First-principles data

tetragonal Mn$_{2}$B (dimanganese boride) in I4/mcm, at 6 GPa; PBEsol; density of electronic states g(E) within roughly 0.2 eV on either side of the Fermi level 0.792 states/eV per atom
tetragonal Ga$_{2}$CuIr$_{2}$CrHf$_{2}$ in P$\bar{4}$m2; PBEsol; magnetic moment 0.21 μ_B/atom
TiPt4Cu in F-43m; PBEsol; V/N 16.0 A^3/atom
Na2FeGeS4 in C2, spins parallel; LDA; highest spin magnetic moment among all atomic sites 3.193 μB
orthorhombic CrVCaB$_{6}$ in Imm2; HSE12s; V/N 9.2 A^3/atom
orthorhombic Pd$_{2}$Ni$_{2}$Pt$_{4}$Li in Imm2; PET-OMat-S (machine-learned potential); incompressibility 177 GPa
tetragonal BaCrO$_{4}$ (barium chromate) in I4$_{1}$/a, at 2.5 GPa; CHGNet 0.3.0 (machine-learned potential); V/N 15.8 A^3/atom [measured: BaCrO4 (Pnma) at ambient pressure: volume 15.38 Å³/atom (diffraction)]
tetragonal Ga$_{2}$Mn$_{5}$Ge in I$\bar{4}$m2, (001) plane strained biaxially by +2%, remaining dimensions unchanged; PBEsol (remark: not the ground state); mean nearest-neighbour distance 2.559 angstrom; minimum first-shell coordination distance d$_{min}$ of Mn 2.558 angstrom; maximum distance from Mn to its first-shell neighbors 2.679 angstrom
orthorhombic TlAg$_{2}$ in Cmcm; r2SCAN+SOC; heat of formation 0.09 eV atom⁻¹
tetragonal K$_{2}$UO$_{4}$ (potassium uranate) in I4/mmm, +2% isotropic strain within the (100) plane; r2SCAN+rVV10+SOC; elastic strain energy 6.778 meV/atom; direction-averaged in-plane stress σ$_{ip}$ (positive for tension) 2.939 GPa
tetragonal MnPd$_{8}$ in I4/mmm; LDA; calculated E$_{g}$ 0.00 eV
orthorhombic TiWTe$_{4}$ in Cmm2; rev-vdW-DF2; V/N 26.3 A^3/atom